Computed values

- GaAlS₃ [C2/m, monoclinic]: PBEsol mean distance between the S site and its first-shell neighbors 2.381 angstrom
- W2MoReS8 [P-6m2], +1.5% shear strain between [1-100] and [11-20]: optB88-vdW calculated Eg 0.00 eV
- CoAg [P63/mmc], on the lattice of CoPd: PBEsol calculated Eg 0.00 eV
- InNbC2 [P3m1], P3m1 order with 12% unlike pairs: PBE (remark: doubtful: it includes the strain energy of another functional's geometry) configurational energy (P63mc ordering taken as zero) 71.18 meV per atom
- NiAgPI [R3m, rhombohedral]: PBE density of electronic states g(E) within roughly 0.2 eV on either side of the Fermi level 0.533 states/eV per atom, avg. Fermi velocity vF 3.328 10⁵ m/s
- CoNbO4 [Cmmm]: CHGNet 0.3.0 (machine-learned potential) mean atomic volume 11.4 Å^3/atom; vs expt.: CoNbO4 (C2/m): volume = 11.76 Å³/atom (diffraction)
- Al₂Ga₂AsSb₃ [R3m, rhombohedral], -1.5% uniaxial strain along [0001]: r2SCAN (remark: without LO-TO splitting) highest optical phonon frequency at Γ 342 cm⁻¹
- Ge2InSbTe5 [Cm], +3% biaxial strain in the (100) plane: PBE distance from Ge to its farthest first-shell neighbor 3.499 angstrom, out-of-plane strain ε⊥ for the (100) orientation -0.528 %